Comparing methods with experiment: formation energy

SnTe3O8 (Ia-3)
- lab: -1642 kJ/mol, or -1.418 eV/atom (formation enthalpy, cubic, 298 K, transpiration and drop calorimetry)
- lab: -1613.7 kJ/mol, or -1.3937 eV/atom (formation enthalpy, cubic, 296 K, Knudsen effusion mass spectrometry)
- calculated, r2SCAN: -1.276 eV/atom
- calculated, HSE06: -1.14 eV/atom
- calculated, HSEsol: -1.221 eV/atom
- calculated, HSE06+D3: -1.206 eV/atom

NaBr·2H2O (P21/c)
- lab: -227.25 kcal/mol for NaBr(H2O)2, or -1.2318 eV/atom (formation enthalpy, 298 K)
- lab: -953 kJ/mol for NaBr(H2O)2, or -1.23 eV/atom (formation enthalpy, monoclinic, 298 K)
- lab: -951.9 kJ/mol for NaBr(H2O)2, or -1.233 eV/atom (formation enthalpy)
- calculated, r²SCAN+rVV10: -1.25 eV/atom

HgI (I4/mmm)
- lab: -121 kJ/mol for Hg2I2, or -0.31342 eV/atom (formation enthalpy, yellow, 298.16 K)
- lab: -29 kcal/mol for Hg2I2, or -0.314 eV/atom (formation enthalpy, yellow form)
- calculated, r²SCAN+D4: -0.31 eV/atom

MoAlB (Cmcm)
- lab: -132 kJ/mol, or -0.456 eV/atom (formation enthalpy, layered orthorhombic MoAlB, ceramic, 298 K, thermal analysis and calorimetry with literature data for MoB and Al)
- calculated, PBE: -0.057 eV/atom

ZnSe2O5 (Pbcn)
- lab: -888.3 kJ/mol, or -1.151 eV/atom (formation enthalpy, 298 K, approximate, derived from dissolution enthalpy, acid solution calorimetry)
- calculated, MACE-MPA-0 (machine-learned potential): -1.098 eV/atom
- calculated, r²SCAN+rVV10: -1.064 eV/atom
- calculated, r2SCAN: -1.016 eV/atom
- calculated, r²SCAN+D4: -1.059 eV/atom
- calculated, PBEsol: -0.997 eV/atom

UBe13 (Fm-3c)
- lab: -39.3 kcal/mol, or -0.122 eV/atom (formation enthalpy, 298 K, solution calorimetry)
- lab: -163.18 kJ/mol, or -0.1208 eV/atom (formation enthalpy, 298.15 K)
- lab: -163.6 kJ/mol, or -0.1211 eV/atom (formation enthalpy, single crystal, 298.15 K, acid solution calorimetry)
- lab: -39 kcal/mol, or -0.121 eV/atom (formation enthalpy, 298 K)
- calculated, r2SCAN: -0.122 eV/atom

bytízite (Cu3SbSe3)
- lab: -164 kJ/mol, or -0.2428 eV/atom (formation enthalpy, powder, 298 K, EMF)
- lab: -164 kJ/mol, or -0.243 eV per atom (formation enthalpy, at 298 K, by electromotive force measurements)
- calculated, r²SCAN-L: -0.157 eV/atom
- calculated, PBE: -0.13 eV/atom
- calculated, LDA: -0.11 eV/atom
- calculated, rev-vdW-DF2: -0.123 eV/atom
- calculated, PBE0: -0.278 eV/atom

BaI2·2H2O (C2/c)
- lab: -1218 kJ/mol for BaI2(H2O)2, or -1.403 eV/atom (formation enthalpy, monoclinic, 298 K)
- calculated, r²SCAN+rVV10: -1.45 eV/atom
- calculated, r2SCAN: -1.425 eV/atom
- calculated, HSE06: -1.397 eV/atom

PrTl3 (Pm-3m)
- lab: -43.77 kcal/mol, or -0.4745 eV/atom (formation enthalpy, AuCu3 type, 298 K, DTA)
- calculated, r2SCAN: -0.403 eV/atom

phosphammite ((NH4)2HPO4)
- lab: -1566.9 kJ/mol, or -1.015 eV/atom (formation enthalpy, 298 K)
- lab: -376.12 kcal/mol, or -1.0194 eV/atom (formation enthalpy, 298 K)
- calculated, r²SCAN+rVV10: -1.097 eV/atom

Fe4N (P-43m)
- lab: -11.1 kJ/mol, or -0.023 eV/atom (formation enthalpy, cubic, 298 K)
- calculated, PBE: 0.247 eV/atom
- calculated, LDA: 0.015 eV/atom
- calculated, MACE-MPA-0 (machine-learned potential): 0.173 eV/atom
- calculated, PBEsol: 0.199 eV/atom
- calculated, PET-OMat-S (machine-learned potential): 0.214 eV/atom

alpha-Ta2C
- lab: -48.5 kcal/mol, or -0.701 eV/atom (formation enthalpy, 298 K)
- lab: -197.5 kJ/mol, or -0.6823 eV/atom (formation enthalpy, 298 K)
- calculated, LDA: -0.652 eV/atom
- calculated, PBE0: -0.789 eV/atom
- calculated, r2SCAN: -0.698 eV/atom
- calculated, HSE06: -0.787 eV/atom
- calculated, PBE: -0.617 eV/atom

MnF3 (C2/c)
- lab: -1071.1 kJ/mol, or -2.7753 eV/atom (formation enthalpy, 298 K)
- calculated, HSE06+D3: -2.747 eV/atom
- calculated, HSE06: -2.726 eV/atom
- calculated, r²SCAN+U: -2.774 eV/atom
- calculated, r²SCAN+rVV10: -2.865 eV/atom
- calculated, r²SCAN+U+rVV10: -2.769 eV/atom

K2O (Fm-3m)
- lab: -363.2 kJ/mol, or -1.255 eV/atom (formation enthalpy, cubic, 298.15 K)
- lab: -86.4 kcal/mol, or -1.25 eV/atom (formation enthalpy, anti-fluorite, 298 K)
- lab: -361.5 kJ/mol, or -1.249 eV/atom (formation enthalpy, 298 K)
- lab: -361 kJ/mol, or -1.247 eV/atom (formation enthalpy, 298 K)
- calculated, HSE06+D3: -1.179 eV/atom

SnF4 (I4/mmm)
- lab: -1188 kJ/mol, or -2.463 eV/atom (formation enthalpy, 298.15 K)
- lab: -1171 kJ/mol, or -2.428 eV/atom (formation enthalpy)
- calculated, PBE: -2.353 eV/atom
- calculated, PBEsol: -2.377 eV/atom
- calculated, optB88-vdW: -2.503 eV/atom
- calculated, LDA: -2.57 eV/atom
- calculated, HSE06: -2.477 eV/atom

zinc-blende CuBr
- lab: -104.6 kJ/mol, or -0.5421 eV/atom (formation enthalpy, sphalerite)
- lab: -105 kJ/mol, or -0.544 eV/atom (formation enthalpy, cubic)
- lab: -25.3 kcal/mol, or -0.549 eV/atom (formation enthalpy, 298 K)
- calculated, PBEsol: -0.333 eV/atom
- calculated, PBE0: -0.52 eV/atom
- calculated, HSE06: -0.513 eV/atom
- calculated, r²SCAN0: -0.596 eV/atom
- calculated, vdW-DF2: -0.372 eV/atom